Within r2SCAN, MnRuCoAl [F-43m] is found to have an average volume per atom of 12.3 A^3/atom.

Within r2SCAN+D3(BJ)-ATM, Mg₂Ta₂O₇ [Fd-3m] is found to have an average volume per atom of 11.9 A^3/atom.

Li2AgSbS4 [I-42m] was studied in PBEsol, where its average volume per atom equals 21.7 A^3/atom.

Within r2SCAN, ordered Ba₀.₅Sr₀.₅F [R-3m] is found to have an average volume per atom of 28.4 A^3/atom.

CaS [P6₃/mmc] ([11-20] axis strained uniaxially by -1%) was studied in PBEsol, where its average volume per atom equals 22.5 A^3/atom. As measured, unstrained CaS (Fm-3m) has a volume of 23.03 Å³/atom (diffraction).

Within r2SCAN, KBeSb [P6₃/mmc] is found to have an average volume per atom of 27.8 A^3/atom.

Cu₂TlGaSe₄ [I-42m] was studied in r2SCAN, where its average volume per atom equals 23.7 A^3/atom.

Within r2SCAN, InAl5AsSb5 [P3m1] (-1.5% biaxial strain in the (11-20) plane) is found to have an average volume per atom of 28.7 A^3/atom.

Within PET-OMat-S (machine-learned potential), Ag₂CuAl [Imm2] is found to have an average volume per atom of 15.5 A^3/atom.

AuPdIn₂ [Pm] was studied in HSE06, where its average volume per atom equals 19.5 A^3/atom.

Within PET-OMat-S (machine-learned potential), YScZn₄ [C2/m] is found to have an average volume per atom of 18.6 A^3/atom.

In₅AlAs₆ [Pmm2] was studied in PBEsol, where its average volume per atom equals 27.2 A^3/atom.